HfTaN2 [P-6m2] was studied in PBEsol, where its density equals 14.81 g/cm³, its mean distance to the nearest neighbour equals 2.206 Å, its lattice constant a equals 3.016 Å, its lattice constant c equals 5.513 Å and its mean distance from the Ta site to its 6 nearest neighbours equals 2.191 Å. B6N5As [P-62m] was studied in rev-vdW-DF2, where its density equals 2.808 g/cm³, its mean distance to the nearest neighbour equals 1.512 Å, its lattice constant a equals 4.619 Å, its lattice constant c equals 6.716 Å and its mean distance from the As site to its 3 nearest neighbours equals 1.813 Å. ZrTi3Si4 [Pm] was studied in r2SCAN, where its density equals 4.638 g/cm³ and its mean distance to the nearest neighbour equals 2.506 Å. Within PBEsol, YAlN2 [R3m] is found to have a density of 4.252 g/cm³, a mean distance to the nearest neighbour of 1.989 Å, a lattice constant a of 3.378 Å, a lattice constant c of 17.06 Å and a mean distance from the Y site to its 4 nearest neighbours of 2.194 Å. Within PBEsol, LaPd2Ge2 [I4/mmm] is found to have a density of 8.710 g/cm³, a mean distance to the nearest neighbour of 2.666 Å, a lattice constant a of 4.337 Å, a lattice constant c of 10.08 Å and a mean distance from the Pd site to its 4 nearest neighbours of 2.514 Å. In the lab, it shows a = 4.338, c = 10.063 Å (CeAl2Ga2 type). Cu3Zn5O8 [Amm2] was studied in LDA, where its density equals 6.004 g/cm³, its mean distance to the nearest neighbour equals 1.923 Å, its lattice constant a equals 3.176 Å, its lattice constant b equals 12.70 Å, its lattice constant c equals 8.854 Å and its mean distance from the Cu site to its 4 nearest neighbours equals 1.925 Å. Within r2SCAN, Sc3AlN4 [Pm] is found to have a density of 3.595 g/cm³, a mean distance to the nearest neighbour of 2.031 Å, a lattice constant a of 4.493 Å, a lattice constant b of 3.561 Å, a lattice constant c of 6.291 Å and a β of the conventional cell of 90.04 °. Within PBE, ZrSO5 [Pnma] is found to have a density of 2.923 g/cm³, a mean distance to the nearest neighbour of 1.612 Å, a lattice constant a of 11.76 Å, a lattice constant b of 5.603 Å, a lattice constant c of 7.012 Å and a mean distance from the Zr site to its 6 nearest neighbours of 2.114 Å. Within PBEsol, CsPbI2Br [Pmmm] (P21/m symmetry prior to optimization) is found to have a density of 5.110 g/cm³, a mean distance to the nearest neighbour of 3.277 Å, a lattice constant a of 4.538 Å, a lattice constant b of 5.821 Å, a lattice constant c of 8.290 Å and a shortest distance from Pb to another atom of 2.910 Å. VPO5 [P4/n] was studied in PBEsol, where its density equals 3.354 g/cm³, its mean distance to the nearest neighbour equals 1.551 Å, its lattice constant a equals 6.044 Å, its lattice constant c equals 4.388 Å and its shortest distance from V to another atom equals 1.588 Å. Experimentally, VPO5 (P4/n) has a = 6.014 Å (α). Within r2SCAN, Ta3WSe8 [Cmmm] is found to have a density of 8.206 g/cm³, a mean distance to the nearest neighbour of 2.520 Å, a lattice constant a of 8.876 Å, a lattice constant b of 8.902 Å, a lattice constant c of 6.959 Å and a mean distance from the Se site to its 3 nearest neighbours of 2.558 Å. As measured, W0.25Ta0.75Se2 (alloy, CdCl2 type, R-3m) has a density of 8.79 g/cm³ (powder, X-ray density). Within PBEsol, 3C-Ag is found to have a density of 10.75 g/cm³, a mean distance to the nearest neighbour of 2.867 Å, a lattice constant a of 4.055 Å and a mean distance from the Ag site to its 12 nearest neighbours of 2.867 Å. In the lab, Ag (Fm-3m) shows a density of 10.5 g/cm³ (cubic close-packed) and a = 4.08 Å (photographic X-ray diffraction). SnPb6Ge7 [C2] was studied in PBEsol, where its density equals 7.117 g/cm³, its mean distance to the nearest neighbour equals 2.709 Å, its lattice constant a equals 14.09 Å, its lattice constant b equals 6.289 Å, its lattice constant c equals 9.951 Å and its β of the conventional cell equals 98.19 °. MgPbO2 [P4mm] was studied in rev-vdW-DF2, where its density equals 6.089 g/cm³, its mean distance to the nearest neighbour equals 2.146 Å, its lattice constant a equals 3.996 Å, its lattice constant c equals 13.50 Å and its mean distance from the Pb site to its 4 nearest neighbours equals 2.336 Å. InB3N3P [Pmm2] was studied in PBE+D3(BJ), where its density equals 3.732 g/cm³, its mean distance to the nearest neighbour equals 1.580 Å, its lattice constant a equals 2.849 Å, its lattice constant b equals 6.469 Å, its lattice constant c equals 5.317 Å and its mean distance from the In site to its 3 nearest neighbours equals 1.965 Å. BaReO3 [P63mc] was studied in PBEsol, where its density equals 8.068 g/cm³, its mean distance to the nearest neighbour equals 2.156 Å, its lattice constant a equals 5.741 Å, its lattice constant c equals 5.357 Å and its mean distance from the Ba site to its 3 nearest neighbours equals 2.745 Å.